Computed values

OFR2 predicts that tetragonal Ir3Co in I4/mmm has a net spin moment of 0.42 μB/atom. HSEsol predicts that monoclinic Sn2TiSe5S in Cm has a calculated direct band gap of 1.092 eV. rev-vdW-DF2 gives rhombohedral Sc3InAlN5 in R3m a calculated direct band gap of 1.618 eV. SCAN predicts that tetragonal LiNbIrAl in P4/nmm (remark: doubtful: it includes the strain energy of another functional's geometry) has a relative energy vs. F-43m ordering of 490.0 meV atom⁻¹. DFT (PBEsol) predicts that monoclinic Ga5AlP4As2 in Cm has a directionally averaged hole effective mass (harmonic mean) of 0.196 m0. HLE17 gives rhombohedral Pd3Si4 in R-3m (-1.2% biaxial strain in the (0001) plane) a DOS within ~0.2 eV of EF of 0.389 states/eV per atom. r2SCAN meta-GGA predicts that cubic MgPd2Ag in Fm-3m has a formation enthalpy of -0.44 eV per atom. r2SCAN meta-GGA gives Ta in Pm-3n an average volume per atom of 18.5 Å³/atom. When Ta (P-421m) is measured, the volume is 18.41 Å³/atom (diffraction). HSE06 hybrid DFT gives tetragonal Cu3NbTe4 in I-42m a calculated direct band gap of 0.852 eV. PET-OMat-S (machine-learned potential) gives cubic CrAg3 in Pm-3m a formation enthalpy of 0.27 eV per atom. DFT (PBEsol) gives Ir2Co5 in R-3m (+2.25% biaxial strain in the (0001) plane) a relative change in the (0001) interplanar spacing of -1.283 %. DFT (PBEsol) predicts that rhombohedral Fe5Cu2Ni in R-3m (on the lattice of Ru5Cu2Ni) has a DOS within ~0.2 eV of EF of 1.278 states/eV per atom, a spin polarization around the Fermi energy of -73.40 % and a maximum local spin moment of 2.815 Bohr magnetons.